Computed values

Calculations on a sheet of WPCl (+4% biaxial strain in its plane) with HSE06@PBE yield a calculated electronic band gap of 1.27 eV.

With HSE06, we obtain for Sn$_{6}$SSe$_{2}$Te$_{3}$ in C2, No. 5 (on the lattice of Pb6SSe2Te3) a calculated electronic band gap of 0.43 eV.

With HSE06@PBE, we obtain for CdMg$_{3}$SSe$_{3}$ in R3m, No. 160 a calculated electronic band gap of 3.01 eV.

Calculations on Cs$_{2}$AgBiIBr$_{5}$ in I4mm, No. 107 (at 4 GPa) with HSE06@PBE yield a calculated electronic band gap of 1.59 eV.

When unstrained TaPbS2 (P63/mmc) is measured, the band gap is 0 eV (a metal, no gap). With PBEsol, we obtain for TaPbS$_{2}$ in P6$_{3}$/mmc, No. 194 (-2.4% biaxial strain in the (0001) plane, other dimensions held) a calculated electronic band gap of 0.00 eV.

With HSE06+D3(BJ), we obtain for CdZnSeTe in R3m a calculated electronic band gap of 0.76 eV.

Calculations on Pb$_{2}$HfZrO$_{6}$ in P4/mmm, No. 123 with HSEsol yield a calculated electronic band gap of 3.42 eV.

With r2SCAN, we obtain for Ca$_{2}$AlTaO$_{6}$ in I4/m, No. 87 (at 12 GPa) a calculated electronic band gap of 4.76 eV.

Calculations on AlBN2 in P3m1 with LDA yield a calculated electronic band gap of 4.01 eV.

With PBEsol, we obtain for TeMoO$_{6}$ in P4mm, No. 99 (remark: doubtful) a calculated electronic band gap of 0.32 eV.

With HSE06@PBE, we obtain for MgCdSn$_{2}$O$_{6}$ in R3, No. 146 (+0.75% biaxial strain in the (10-10) plane) a calculated electronic band gap of 3.29 eV.

With HSE06, we obtain for a sheet of WSTe a calculated electronic band gap of 1.89 eV.